Simulation summary

PbSe (space group P6_3/mmc, #194); PBEsol; volume 29 Å³/atom [experimental value: PbSe (Fm-3m): volume = 28.71 Å³/atom (diffraction)]
K2VBr3F (space group Immm); r²SCAN (remark: not the ground state; without LO-TO splitting); highest zone-center phonon 399 cm-1
La3NOS2 (space group C2/m), +0.75% shear strain between [100] and [010]; PBE0; theoretical band gap 3.6 eV
Si2GeO6 (space group Cc, #9); r2SCAN+D3(BJ)-ATM; mean electronic relative permittivity 2.536; long-wavelength refractive index (mean over directions) 1.592
LaCuSnS3 (space group P2_1/m, #11); r2SCANh; theoretical band gap 2.0 eV
PbSnSSe (space group R3m, #160), under uniaxial strain of +1.6% in the [1-100] direction; r²SCAN (remark: doubtful: the cells may differ in a second way, such as a distortion that only some of them made, so their differences needn't come from the stated change; without LO-TO splitting); highest zone-center phonon 231 cm-1
PrMn2SiGe (space group Cmcm, #63); PBEsol; magnetic moment 1.0 μB/atom
Sn3Ge2S10 (space group P-3m1, #164), ε_biax = -2.4% in the (0001) plane; rVV10 (remark: without LO-TO splitting); highest zone-center phonon 364 cm-1
MgScZn4 (space group Pmmm); HSE06; formation energy -0.2 eV/atom
ZrSn2Te6 (space group C2/m, #12); HSE06+D3(BJ); volume 29 Å³/atom
PbHfO3 (space group R3m, #160); HSE12s; theoretical smallest direct gap 4.277 eV [experimental value: PbHfO3 (perovskite, Pbam): band gap = 3.4 eV (optical measurement)]
CoPtCu10 (space group C2/m, #12), under an applied pressure of 6 GPa; EAM (force field); lowest optical phonon at the zone centre (negative if imaginary) 95.04 cm⁻¹
Hg3Zn2Se2Te3 (space group Imm2); HSE06; volume 30 Å³/atom
Nb3TeSe8 (space group C2/m, #12); rVV10; transverse speed of sound in a polycrystal 1.884 km/s; elastic Debye temperature 215.8 K
Ti2CS (space group R3m, #160), keeping the Hf2CS lattice; HSE06; mean Fermi velocity 3.211 10⁵ m/s
Hf2RhZn (space group P4/mmm); PBEsol+DMFT; largest lasting moment of a d shell in the paramagnet 0.068 μB; largest instantaneous moment of a d shell 1.229 μB; mass enhancement of the quasiparticles 1.037